Simulation summary

## WCo3PtPd3 (P-4m2)
PBEsol results
calculated band gap: 0.00 eV

## Ge5Si9 (Imm2), +2.25% shear deformation between [100] and [001]
PBEsol results
remark: doubtful: the gap is so narrow that the bands may be crossed or inverted
calculated band gap: 0.14 eV

## BaSrHf2O6 (Amm2)
PBEsol results
calculated band gap: 2.79 eV

## alpha-Si3N4
PBE0@PBE results
calculated band gap: 6.83 eV
experiment: optical gap = 5.6 eV (powder, diffuse reflectance edge)

## ordered TlGeCl1.5Br1.5 (P-4m2), at 0.5 GPa
HSE06@PBE results
calculated band gap: 0.58 eV

## MoSTe (P63mc)
HSEsol results
calculated band gap: 0.75 eV

## half-Heusler HfPdSn
GW (G0W0 from PBEsol) results
calculated band gap: 0.69 eV

## Bi2Sr2MgCu2O8 (I4/mmm), at 6 GPa
r2SCAN+rVV10 results
calculated band gap: 0.00 eV

## Ga2AlP3 (P3m1), with the lattice vectors of Ga2AlAs3
RPBE results
calculated band gap: 1.01 eV

## cubic perovskite SrTiO3, +1% [001] uniaxial strain
HSE06 results
calculated band gap: 3.22 eV
experiment: unstrained SrTiO3 (Pm-3m): band gap = 3.2 eV (powder, photoelectrochemical photocurrent spectrum)

## MgAu2SnS4 (I-4)
PBE results
calculated band gap: 0.00 eV

## ZrGeO4 (I-4m2)
HSE06@PBE results
calculated band gap: 4.66 eV

## MoCrC2 (P6_3/mmc)
r²SCAN results
calculated band gap: 0.00 eV

## PdPt3 (Pm-3m), +2.4% shear deformation between [110] and [001]
r²SCAN results
calculated band gap: 0.00 eV

## HfTi2VSi4 (Pmmm)
r²SCAN results
calculated band gap: 0.00 eV

## FeCo2Pd (P4mm)
PBEsol results
calculated band gap: 0.00 eV